Compound & Space group & Case & Functional & Remark & Result & experimental value \\
\hline
tetragonal cesium superoxide & - & - & optB88-vdW & - & volume 23 Å³ per atom & volume = 24.55 Å³/atom (diffraction) \\
Pb7Bi4Se13 & C2/m & on the r2SCAN+rVV10 structure & G0W0 from r2SCAN & - & calculated least direct gap 0.98 eV & band gap = 0.23 eV (diffuse reflectance) \\
GdAlO3 perovskite & Pnma & - & r²SCAN & - & cohesive energy 6.81 eV per atom & - \\
Ti2InC & P63/mmc & - & PBE+D3 & without LO-TO splitting & highest zone-center phonon frequency 650 cm⁻¹ & - \\
BaNd2CuO5 & P4/mbm & - & revPBE & 4f moments left out & spin moment of Cu 0.55 μB & - \\
K3Ta2AsSe11 & Cc & - & LDA & - & calculated band gap 1.0 eV & - \\
silver gallium telluride & I-42d & - & rVV10 & - & volume 32 Å³ per atom & volume = 29.51 Å³/atom (diffraction) \\
spinel zinc thiochromite & - & - & B3LYP & without LO-TO splitting & highest zone-center phonon frequency 375 cm⁻¹ & - \\
monoclinic copper germanium sulfide & - & - & B3LYP & - & formation energy -0.4 eV per atom & formation enthalpy = -214 kJ/mol (by electromotive force measurements) \\
cubic tin telluride & - & - & r2SCAN+rVV10 & - & volume 32 Å³ per atom & volume = 31.45 Å³/atom (diffraction) \\
alpha-Ta2C & P-3m1 & - & GGA-PBEsol & - & lattice constant a 3.095 Å; lattice constant c 4.922 Å & a = 3.091 Å (α, hexagonal) \\
alpha-beryllium oxide & - & - & revPBE & the highest of several in any direction & LO phonon at Γ 1053 cm⁻¹ & zone-centre LO phonon = 1095 cm⁻¹ (wurtzite, single crystal, E1) \\